Computed values

[DFT-HSE06] Mg6RhIn2 (P-62m): calculated band gap = 0.0 eV
[DFT (LDA)] ZrSe2 (R-3m), +1.5% biaxial strain in the (0001) plane: calculated band gap = 0.4 eV [measured: unstrained ZrSe2 (1T, P-3m1): band gap 1.2 eV]
[DFT-HSE06] AlRbSi (P-6m2, hexagonal): calculated band gap = 0.8 eV
[DFT-r2SCAN] Al2In2NP3 (Pmm2, orthorhombic), -1.5% uniaxial strain along [010]: calculated band gap = 0.5 eV
[DFT-PBEsol] Ti2Se (P63/mmc, hexagonal): calculated band gap = 0.0 eV
[MGGAC] PtNbSi (Pnma, orthorhombic), on the lattice of HfPtSi: calculated band gap = 0.0 eV
[PBEsol+SOC] Ru4Mo3Nb (P-6m2, hexagonal): calculated band gap = 0.0 eV
[r²SCAN+D3(BJ)-ATM+SOC] ordered Cs0.25K0.25Rb0.5MgBi (I4mm, tetragonal), on the lattice of CsKRb2Mg4Sb4: calculated band gap = 0.5 eV
[r²SCAN+D4+SOC] ZnAgRbS2 (C2/c, monoclinic): calculated band gap = 1.7 eV [measured: ZnAgRbS2 (alloy, I4/mmm): band gap 2.05 eV (UV-vis diffuse reflectance)]
[DFT-r2SCAN] PbAgRbF6 (P312, trigonal), on the lattice of CsAgPbF6: calculated band gap = 1.7 eV
[r²SCAN+D3(BJ)-ATM] B7P2Bi3Sb2 (R3m, rhombohedral), at 7.5 GPa: calculated band gap = 0.2 eV
[DFT-HSE06] GaLiH (R-3m, rhombohedral): calculated band gap = 0.9 eV
[optB88-vdW] ordered Ga0.5Al0.5As0.5Sb0.5 (R3m, rhombohedral), +1.5% shear strain between [11-20] and [0001]: calculated band gap = 0.0 eV
[SCAN] ordered SrMgSi0.5Ge0.5 (P4mm, tetragonal): calculated band gap = 0.0 eV
[optB86b-vdW] SrHfO3 (strontium hafnium oxide) (Cmcm, orthorhombic): calculated band gap = 4.0 eV [measured: SrHfO3 (cubic perovskite, Pm-3m): band gap 6.1 eV]
[DFT-HSE06] Al3NiTa2 (P63/mmc, hexagonal), at 20 GPa: calculated band gap = 0.0 eV